First-principles data

With DFT-PBEsol, we obtain for T′-type La326 (remark: doubtful: two programs disagree under PBEsol) a N(E) within ~0.4 eV of E$_F$ of 0.508 states/eV per atom. Calculations on Ti2TaMoGeSi (Pm) (+2.4% shear strain between [001] and [010]) with DFT-PBEsol yield a N(E) within ~0.4 eV of E$_F$ of 0.685 states/eV per atom, a strain energy of 3.870 meV/atom and a shear stress τ of 3.360 GPa. Calculations on La$_2$NiSb (lanthanum nickel antimonide) (Pnma, No. 62) (-1% uniaxial strain along [001]) with DFT-PBEsol yield a N(E) within ~0.4 eV of E$_F$ of 0.823 states/eV per atom, a strain energy of 0.415 meV/atom and a uniaxial tensile stress (negative in compression) of -0.487 GPa. Calculations on intermetallic Mn$_3$Sn$_2$ (Pnma, No. 62) (+3.6% shear strain between [100] and [010]) with DFT-HSE06 yield a N(E) within ~0.4 eV of E$_F$ of 0.347 states/eV per atom, a spin polarization near the Fermi level of -10.16 % and a largest atomic spin magnetic moment of 4.372 Bohr magnetons. In experiments on unstrained Mn3Sn2 (Pnma), the ordered moment is 3 μB (powder, for Mn, neutron diffraction at low temperature). With PBEsol+SOC, we obtain for intermetallic Fe$_2$Ni$_9$Sn (P4/mmm, No. 123) a N(E) within ~0.4 eV of E$_F$ of 0.831 states/eV per atom, a largest atomic spin magnetic moment of 2.842 Bohr magnetons and a largest absolute orbital contribution to an atom's magnetic moment of 0.053 Bohr magnetons. Calculations on ZrCo$_6$Si$_6$ (zirconium cobalt silicide) (P6/mmm, No. 191) (+2.25% shear strain between [1-100] and [0001]) with PBEsol+SOC yield a N(E) within ~0.4 eV of E$_F$ of 0.645 states/eV per atom. With DFT-PBEsol, we obtain for intermetallic Ta$_2$MnPd$_9$ (I4/mmm, No. 139) (+2.4% uniaxial strain along [100], other dimensions held) (remark: not the ground state) a N(E) within ~0.4 eV of E$_F$ of 0.542 states/eV per atom, a spin polarization near the Fermi level of 5.05 %, a largest atomic spin magnetic moment of 4.222 Bohr magnetons, a strain energy of 9.023 meV/atom and a uniaxial tensile stress (negative in compression) of 7.742 GPa. With BEEF-vdW, we obtain for Y$_8$C$_2$BiAs$_3$ (Amm2, No. 38) a N(E) within ~0.4 eV of E$_F$ of 0.701 states/eV per atom.